Computed values

crystal & space group & system & method & remark & result & observed \\
\hline
perovskite KZnF$_3$ & - & +2% [001] uniaxial strain & PET-OMat-S (machine-learned potential) & - & strain energy per atom 1.442 meV atom⁻¹; uniaxial stress (+ tensile, − compressive) 1.618 GPa & - \\
LaTaN$_2$O & Fmmm, no. 69 & - & MACE-MPA-0 (machine-learned potential) & - & formation energy -2.04 eV/atom & - \\
RuPtNi2Si4 & Pm & +1.5% uniaxial strain along [100] & GGA-PBE & - & calculated band gap 0.00 eV & - \\
Cu$_3$NbSe$_3$S & R3m, no. 160 & (11$\bar{2}$0) in-plane biaxial strain of +1% & GGA-PBE & - & m$_h$* (harmonic average over directions) 0.655 mₑ; strain energy per atom 0.871 meV atom⁻¹; average in-plane normal stress (+ tensile, − compressive) 0.696 GPa & - \\
TaGe & F-43m & - & r²SCAN & without LO-TO splitting & highest-frequency Γ mode without LO–TO splitting 244 1/cm & - \\
platinum bismuth antimonide (Pt$_4$Bi$_7$Sb) & R3, no. 146 & - & GGA-PBEsol & - & cell parameter a 9.393 Å; unit-cell edge length c 11.76 Å; volumetric mass density 13.12 g cm⁻³; mean distance to the closest neighbouring atom 2.740 Å & - \\
AlGaAsP & Pmm2 & +1.2% biaxial strain in the (010) plane & r²SCAN & - & longest As bond length in the first coordination shell 2.461 Å; strain perpendicular to the (010) plane -0.619 % & - \\
ordered W$_{0.5}$Mo$_{0.5}$Co$_3$ & P$\bar{6}$m2, no. 187 & (0001) in-plane biaxial strain of -1% & EAM (force field) & - & atomic volume 12.0 Å³ per atom & - \\
intermetallic Au$_2$BiSn & P$\bar{6}$m2, no. 187 & - & GGA-PBE & - & formation energy -0.02 eV/atom & - \\
potassium lithium tantalum oxide (KLiTa$_2$O$_6$) & Pmm2, no. 25 & - & DFT-LDA & doubtful: it includes the strain energy of another functional's geometry & formation energy -2.98 eV/atom & - \\
Zr$_3$Si$_3$N$_8$ & R3, no. 146 & - & PET-OMAD-S (machine-learned potential) & - & second-order elastic constant C$_{44}$ 72.56 GPa; VRH Poisson's ratio 0.294; speed of sound (longitudinal, polycrystalline) 7.345 km/s; transverse wave speed c$_T$ in a polycrystalline solid 3.968 km/s; Debye temperature from elastic wave velocities 582.4 K & - \\
MnP & P63/mmc & - & rSCAN & not the ground state & electronic density of states near the Fermi level (within about 0.2 eV) 0.553 states/eV per atom; mean Fermi speed 4.378 10⁵ m/s; spin polarisation of the electronic states near the Fermi level -33.51 %; largest on-site spin moment 3.050 μ_B & MnP (Pnma): ordered moment = 1.29 μB (for Mn, roughly, in the ferromagnetic phase) \\
ZnCdGaIn$_3$O$_8$ & R3m, no. 160 & - & r²SCAN+D3(BJ) & - & average electron effective mass 0.21 mₑ & - \\
K4AgAuBi2 & C2/m & -1% biaxial strain in the (100) plane & r²SCAN & - & atomic volume 35.0 Å³ per atom & - \\
Cr3PbP & P-421m & - & PET-OMat-S (machine-learned potential) & - & atomic volume 16.1 Å³ per atom & - \\
ordered GaSb$_{0.25}$As$_{0.75}$ & P$\bar{4}$3m, no. 215 & - & GGA-PBE & doubtful & Vickers hardness (empirical model) 5.013 GPa; speed of sound (longitudinal, polycrystalline) 4.458 km/s; transverse wave speed c$_T$ in a polycrystalline solid 2.552 km/s; Debye temperature from elastic wave velocities 286.9 K & - \\